Simulation summary

When CaZn2P2 (space group P-3m1) is calculated with B3LYP, the volume is 20.0 Å³ per atom. As measured, it has a volume of 19.31 Å³/atom (diffraction).

When MnWO4 (space group P2/c) is calculated with r²SCAN+U, the volume is 11.6 Å³ per atom. As measured, MnWO4 (P2/c) has a volume of 11.50 Å³/atom (diffraction).